Calculated properties

DFT-r2SCAN run on NaLiW2N2F8 (P-4) finished: volume per atom = 14.9 Å^3/atom
r²SCAN+rVV10 run on Cs2HgCdCl6 (Fm-3m) finished: volume per atom = 29.0 Å^3/atom
r²SCAN+rVV10 run on ScCuP2 (P4/nmm, No. 129) finished: volume per atom = 14.9 Å^3/atom
DFT-r2SCAN run on MoGe (P213) finished: volume per atom = 15.3 Å^3/atom
DFT-r2SCAN run on FeNiSn (P63/mmc) finished: volume per atom = 14.3 Å^3/atom
DFT-r2SCAN run on SrCaGe (Pnma, No. 62) finished: volume per atom = 30.5 Å^3/atom; vs experiment: volume 30.77 Å³/atom (diffraction)
DFT-r2SCAN run on LiInSb (F-43m) finished: volume per atom = 23.3 Å^3/atom
DFT-r2SCAN run on gamma-CuI (F-43m) finished: volume per atom = 27.3 Å^3/atom; vs experiment: volume 27.74 Å³/atom (diffraction)
r²SCAN+rVV10 run on CdSb7As (Cm, No. 8), spin-restricted finished: volume per atom = 28.3 Å^3/atom
DFT-r2SCAN run on C11b FeAl2 finished: volume per atom = 12.7 Å^3/atom
DFT-r2SCAN run on Li2LaTa2O7 (I4/mmm, No. 139) finished: volume per atom = 12.0 Å^3/atom; vs experiment: volume 12.25 Å³/atom (diffraction)
DFT-r2SCAN run on BaNiGeN (P4/nmm, No. 129) finished: volume per atom = 18.3 Å^3/atom
r²SCAN+rVV10 run on Li6Zn5Si2 (R3m, No. 160) finished: volume per atom = 13.4 Å^3/atom
r²SCAN+rVV10 run on MgSnS2 (I4_1/amd, No. 141) finished: volume per atom = 21.2 Å^3/atom
DFT-r2SCAN run on SnPO3 (P2_1/c, No. 14) finished: volume per atom = 20.7 Å^3/atom
DFT-r2SCAN run on CsNaPbF6 (F-43m, No. 216) finished: volume per atom = 19.2 Å^3/atom